Crystal & Space group & System & experiment & Method & Average volume per atom [A^3/atom] \\
\hline
Cd4SSe2Te & P-4m2 & -0.5% uniaxial strain along [001] & - & DFT-HSE06 & 29.5 \\
Cd3MnMg4S4Te4 & Cm & ε_[010] = +1.5%, uniaxial & - & MACE-MPA-0+D3(BJ) (machine-learned potential) & 28.3 \\
MnPd2Li & Fm-3m & - & - & DFT-PBEsol & 13.7 \\
AlWO4 & Cmmm & ε_[010] = +1.5%, uniaxial & unstrained AlWO4 (C2/m): volume = 9.78 Å³/atom (diffraction) & DFT-r2SCAN & 10.0 \\